DFT results

With GGA-PBE, we obtain for AgZr$_{2}$ (Cmcm) a V/N of 21.0 Å3/atom. Experimentally, AgZr2 (I4/mmm) has a volume of 21.08 Å³/atom (diffraction).